According to GW (G0W0@PBE), zinc-blende CdS [F-43m] (at 2 GPa) has a theoretical direct gap Eg,dir of 2.011 eV. Experiment gives CdS (sphalerite, F-43m) at ambient pressure a band gap of 2.42 eV (298 K). At the DFT-PBEsol level, In2Al5As7 [I-4m2] shows a theoretical direct gap Eg,dir of 1.046 eV. At the DFT-r2SCAN level, ZnCd2WN4 [Pc, #7] shows a theoretical direct gap Eg,dir of 1.943 eV. According to DFT-PBEsol, YGa2InN4 [I-4m2, #119] has a theoretical direct gap Eg,dir of 0.278 eV. At the HSE06@PBE level, BaCaOS [Cmcm, #63] shows a theoretical direct gap Eg,dir of 3.233 eV. According to rSCAN, Tl4PbTe3 [I4/mcm] has a theoretical direct gap Eg,dir of 0.422 eV. Measurements on it find a band gap of 0.19 eV (tetragonal, single crystal, ellipsometry / UV-vis diffuse reflectance). At the DFT-HSE06 level, 2H-InCuO2 [P63/mmc] (at 3 GPa) shows a theoretical direct gap Eg,dir of 2.593 eV. At the GW (G0W0@PBEsol) level, layered lithium niobite shows a theoretical direct gap Eg,dir of 2.433 eV.